compound & space group & case & observed & method & remark & result \\
\hline
(010)-oriented BaSr2RhO5 surface & Immm & thickness t = 11.9 Å & - & r2SCAN+D3(BJ)-ATM & - & specific surface energy 1.57 J m-2 \\
(100)-oriented LiSrBi surface & Pnma & thickness t = 12.1 Å & - & HSE06 & doubtful: the cells may differ in a second way, such as a distortion that only some of them made, so their differences needn't come from the stated change & theoretical band gap Eg 0.91 eV \\
HgAt2 & P42/nmc & Cu_Hg defect, on 1 of 8 sublattice sites & - & HSE06+D3(BJ) & - & theoretical largest gap near EF 1.056 eV; theoretical E_LUMO − E_HOMO 0.000 eV \\
ZnIn3AsTe4 & P1 & Al_Zn defect, on 1 of 4 sublattice sites & - & HSE06 & doubtful: the k-mesh, or the interpolation on it, may be too coarse & theoretical largest gap near EF 1.307 eV \\
TiTaNb2C3 & R3m & - & - & HSE03 & - & theoretical band gap Eg 0.00 eV \\
MgZn2-type ScTc2 & - & Zr_Sc defect, on 1 of 12 sublattice sites & - & LDA & - & electronic density of states near the Fermi level (within about 0.4 eV) 0.938 states/eV per atom \\
BaZn2AlGe & I4mm & - & - & r2SCAN & - & electronic density of states near the Fermi level (within about 0.4 eV) 0.307 states/eV per atom \\
(100)-oriented Rb5Au3O2 surface & Pbam & thickness t = 14.6 Å & - & AM05 & doubtful: it includes the strain energy of another functional's geometry & specific surface energy 0.28 J m-2 \\
ilmenite-type magnesium metasilicate & - & Nb_Si defect, on 1 of 8 sublattice sites & undoped MgSiO3 (enstatite, Pbca): band gap = 8.8 eV (300 K, normal-incidence specular reflectance) & HSE06 & - & theoretical largest gap near EF 3.730 eV; theoretical E_LUMO − E_HOMO 2.333 eV; net spin magnetisation per cell 1 μB; largest atomic spin magnetic moment 0.757 μB \\
(010)-oriented Rb2PdO2 surface & Cmc21 & thickness t = 22.3 Å & - & HSE06 & - & specific surface energy 0.57 J m-2 \\
(100)-oriented LaCoAl surface & Pbcm & thickness t = 11.1 Å & - & HSE06 & doubtful: it includes the strain energy of another functional's geometry & specific surface energy 0.66 J m-2 \\
Ca3Ni7Si2 & R-3m & - & - & MACE-MPA-0 (machine-learned potential) & - & enthalpy of formation -0.42 eV atom⁻¹ \\
LiBeN & P21/c & - & volume = 8.58 Å³/atom (diffraction) & PET-OMat-S (machine-learned potential) & - & V/N 8.5 A^3/atom \\
(100)-oriented SnSi4C2Ge3 surface & Imm2 & thickness t = 3.5 Å & - & PBEsol & - & specific surface energy 0.83 J m-2 \\
InGeTe3 & P-31m & - & - & rVV10 & - & V/N 33.0 A^3/atom \\
In3Ga4AlAs8 & Cm & - & - & HSE06 & - & theoretical largest gap near EF 0.912 eV; theoretical E_LUMO − E_HOMO 0.912 eV \\
D022 NbAl3 & I4/mmm & Co substituting for Al (site 2 of 2), 1 in 27 & - & PBEsol & - & substitutional energy 1.15 eV \\
SrBiAsS6 & P312 & - & - & PBEsol & - & V/N 25.2 A^3/atom \\
dicobalt nitride (Co2N) & Pnnm & - & - & PBEsol+DMFT & - & largest long-lived d-shell local moment in the paramagnetic state 0.307 μB; max. instantaneous d moment 1.552 μB; quasiparticle mass enhancement 1/Z 1.664 \\
PdAs2O6 & P-31m & (11-20) surface, 4.9 Å film & - & r2SCAN & - & average nearest-neighbor distance ⟨dNN⟩ 1.777 Å; height difference between the highest and lowest nuclei in the film 4.640 Å; shortest interatomic distance d_min 1.690 Å \\
(0001)-oriented Fe4CoGa2 surface & R-3m & thickness t = 11.6 Å & - & LDA & - & net magnetization 1.22 μB/atom \\
Zr2S3Te & C2/m & neutral S vacancy (site 1 of 3), 36-atom cell & - & r2SCAN+D3(BJ) & - & avg. 1NN radial relaxation around the defect (+ outward, − inward) 0.397 Å; largest displacement of a host atom 0.439 Å \\
Ti2PtNi2 & P4/mbm & - & - & HSE06 & - & theoretical band gap Eg 0.00 eV \\
In3GaSe3S & - & Sn substituting for Ga in a sheet, 1 in 4 & - & HSE06 & doubtful: it includes the strain energy of another functional's geometry & substitutional energy 1.64 eV \\